Computed values

crystal & symmetry & system & method & remark & result & measured \\
\hline
In3GaAl2Sb6 & P3m1 & -1% biaxial strain in the (11-20) plane & GGA-PBEsol & - & energy relative to the unstrained cell 2.027 meV/atom; mean in-plane stress, positive in tension -0.911 GPa & - \\
tetragonal TiCoNiAg & P4mm & - & r²SCAN & doubtful: it includes the strain energy of another functional's geometry & energy of formation -0.10 eV/atom & - \\
cubic CaTiO$_3$ & Pm-3m & at 3 GPa & GGA-PBE & - & mean electron mass 0.54 m_e & - \\
monoclinic ordered TaW$_{0.5}$Mo$_{0.5}$P$_2$ & Pm & - & r²SCAN & doubtful: it includes the strain energy of another functional's geometry & energy of formation -0.69 eV/atom & - \\
CuPt-ordered InGaSb2 & R3m & +2% uniaxial strain along [11-20] & PET-OMat-S (machine-learned potential) & without LO-TO splitting & top optical phonon 191 cm-1 & - \\
rhombohedral ScAlO$_3$ & R-3c & at 15 GPa & GGA-PBEsol & - & hole mass (harmonic mean over directions) 0.917 m_e & - \\
orthorhombic B$_2$NP & Amm2 & at 3 GPa & r2SCAN+D3(BJ) & - & longest distance from N to its first shell of neighbours 1.581 Å; change in volume -7.771 % & - \\
hexagonal Mg$_2$Pt & P6$_2$22 & constrained to the Mg$_2$Ni lattice & GGA-PBE & - & calculated band gap 0.00 eV & - \\
WC-type NbN & - & - & AM05 & - & volume 10.7 Å³/atom & volume = 10.44 Å³/atom (diffraction) \\
rhombohedral CSi$_3$ & R-3m & - & GFN1-xTB (tight binding) & - & volume 16.3 Å³/atom & - \\
tetragonal AuBr & P4$_2$/ncm & [100] axis strained uniaxially by -3% & vdW-DF-cx & - & volume 27.5 Å³/atom & unstrained AuBr (P42/ncm): volume = 28.02 Å³/atom (diffraction) \\
Pb2SeTe & P4mm & +1% uniaxial strain along [001] & LDA & - & energy relative to the unstrained cell 0.710 meV/atom; uniaxial stress, positive in tension 0.803 GPa & - \\
TiVO3 & R-3 & -1% biaxial strain in the (0001) plane & GGA-PBE & not the ground state & strain normal to the (0001) plane 1.009 % & - \\
monoclinic Ga$_2$TiO$_5$ & C2/c & [010] axis strained uniaxially by +1.6% & optB88-vdW & - & mean electron mass 1.18 m_e & - \\
orthorhombic In$_2$GaSbAs$_2$ & Imm2 & - & SevenNet-0 (machine-learned potential) & - & lowest optical phonon at the zone centre (negative if imaginary) 56.91 cm⁻¹ & - \\
AlN & - & uniaxial ε_[0001] = +1.6%, ε$_⊥$ = 0 & PBEsol+D3 & - & mean electron mass 0.35 m_e & - \\